First-principles data

[r2SCAN+D3(BJ)+SOC] Al4Au3La2Ge (space group #115): density of states within about 0.4 eV of the Fermi energy = 0.382 states/eV per atom
[r2SCAN+D3(BJ)] Mo2W2S2Te5Se (space group #8): formation energy from the elements = -0.43 eV/atom
[DFT-r2SCAN] ytterbium(II) bromide (space group #61): cell volume per atom = 29.5 A^3/atom [measured: YbBr2 (Pnnm): volume 33.46 Å³/atom (diffraction)]
[r2SCAN+SOC] Ge3Si6C (space group #44), neutral Si monovacancy (V_{Si}) (site 4 of 6), 50 atoms per supercell, pure elements as reference (remark: doubtful: it includes the strain energy of another functional's geometry): defect formation energy = 2.14 eV
[DFT-PBEsol] Np4SO3 (space group #221) (remark: doubtful): density of states within about 0.4 eV of the Fermi energy = 2.062 states/eV per atom, spin polarization P close to the Fermi level = 74.58 %
[DFT-HSE06] Sn4AuNi (space group #14), (001) slab, d_slab = 13.2 Å (remark: doubtful: it includes the strain energy of another functional's geometry): surface energy σ = 0.39 J/m2
[DFT-PBEsol] Pb6STe5 (space group P-3m1): computed widest gap in the density of states around EF = 0.501 eV, computed E_LUMO − E_HOMO = 0.501 eV
[mBEEF] Sr4GeS5 (space group #79), neutral S monovacancy (V_{S}) (5-fold site), 40 atoms per supercell, pure elements as reference (remark: doubtful: it includes the strain energy of another functional's geometry): defect formation energy = 3.82 eV
[DFT-HSE06] Ga2Ti5N3 (space group #166), neutral Ti monovacancy (V_{Ti}) (site 2 of 3), cell size N_atoms = 40: density of states within about 0.4 eV of the Fermi energy = 0.341 states/eV per atom
[DFT-PBEsol] ZnScY2 (space group #99), (110) slab, d_slab = 7.3 Å: surface energy σ = 1.13 J/m2
[DFT-r2SCAN] Y8Ge3PS4 (space group #166), neutral interstitial Y (Y_{i}), cell size N_atoms = 32: density of states within about 0.4 eV of the Fermi energy = 0.236 states/eV per atom
[WC] hexagonal YH3O3 (space group #176), (0001) slab, d_slab = 8.7 Å: ionization energy = 5.37 eV
[r2SCAN+D3(BJ)-ATM+SOC] CaSrNI (space group #166): computed band gap = 2.52 eV
[DFT-HSE06] PtNiSr6 (space group #149): cell volume per atom = 42.2 A^3/atom
[HISS] Sc4Te4Se (space group #12), (110) slab, d_slab = 15.1 Å: vacuum work function = 3.63 eV
[HSEsol] AgAuMn (space group #107), (110) slab, d_slab = 7.1 Å: magnetization M = 1.57 μB/atom